* wurtzite InAs (P63mc), +1.6% biaxial strain in the (10-10) plane, other dimensions held: DFT-HSE06 calculated lowest direct band-gap energy E$_{dir}$ 0.242 eV [expt.: InAs (wurtzite, P63mc): band gap = 0.48 eV (nanostructure, 10 K, polarized photocurrent spectroscopy)]